First-principles data

| Formula | Space group | Case | Functional | Remark | Result | lab value |
|---|---|---|---|---|---|---|
| β-trisilicon tetranitride | - | pressurized to 16 GPa | PBEsol | without LO-TO splitting | highest Γ-point phonon frequency 1112 cm-1 | Si3N4 (P63/m) at ambient pressure: highest zone-centre phonon 1047 cm⁻¹ (Raman) |
| plumbous bromide (PbBr₂) | P6₃mc, #186 | - | rev-vdW-DF2 | - | calculated lowest direct bandgap 2.451 eV | PbBr2 (Pnma): optical gap 3.93 eV (8 K, two-photon excitation spectroscopy) |
| Ba₂PbBi₂ | Cmc2₁, #36 | - | PET-OMat-S (machine-learned potential) | - | ΔEf -0.7 eV atom⁻¹ | - |
| Sr₂SnPbO₆ | P4/mmm, #123 | - | LDA | doubtful: it includes the strain energy of another functional's geometry | ΔEf -2.2 eV atom⁻¹ | - |
| PbZn₅S₆ | P3m1, #156 | - | MS2 | - | hole effective mass mh* harmonically averaged over directions 0.570 m_0 | - |
| Sn₂Pb₃SSe₄ | Cm, #8 | - | LDA | - | mean atomic volume 27 Å3/atom | - |
| titanium(IV) selenide (TiSe₂) | - | two-dimensional (2D) nanosheet, in the GeSe₂ lattice | PBEsol | - | ⟨dNN⟩ 2.550 Å; geometric thickness (center to center of the outermost atoms) 3.017 Å; average distance from the Ti site to its 6 nearest neighbors 2.550 Å | - |
| Al₄As₃Sb | Cm, #8 | - | r2SCAN | - | unit-cell edge length a 13.47 Å; b-axis lattice constant 8.185 Å; c lattice constant 9.776 Å; density ρ 3.861 g cm⁻³; ⟨dNN⟩ 2.485 Å; conventional unit cell angle β 133.5 degrees | - |
| RbLaTi₂S₆ | P4/mmm, #123 | - | SevenNet-l3i5 (machine-learned potential) | - | ΔEf -1.4 eV atom⁻¹ | - |
| B1 cadmium(II) telluride | - | - | PET-OMAD-S (machine-learned potential) | - | mean atomic volume 27 Å3/atom | CdTe (F-43m): volume 34.01 Å³/atom (diffraction) |
| Ge₂SiN₄ | P2₁/m, #11 | under biaxial strain of +0.75% in the (001) plane | LDA | - | energy difference ΔE with respect to the unstrained lattice 1.616 meV/atom; average in-plane normal stress (+ tensile, − compressive) 3.026 GPa | - |
| tin(II) oxide (SnO) | Pmn2₁, #31 | under biaxial strain of +1% in the (010) plane | PBE+D3(BJ) | without LO-TO splitting | highest Γ-point phonon frequency 466 cm-1 | - |
| Sr₂FeO₃F | P4/nmm, #129 | - | r2SCAN | - | calculated k-mesh bandgap (can be wider than the actual bandgap, values under 0.1 eV given as 0) 1.96 eV | - |
| Sn₄Se₅S₃ | Cm, #8 | - | PBE | - | smallest first-neighbour distance of tin 2.615 Å; maximum first-shell Sn–neighbour separation r_max 2.749 Å | - |
| BaPd₂PAs | P4mm, #99 | - | SevenNet-l3i5 (machine-learned potential) | - | frequency of the lowest Γ-point optical mode (negative values denote imaginary frequencies) 66.04 cm-1 | - |
| CuGe₂ZrO₅ | P3m1, #156 | - | LDA | - | ΔEf -1.7 eV atom⁻¹ | - |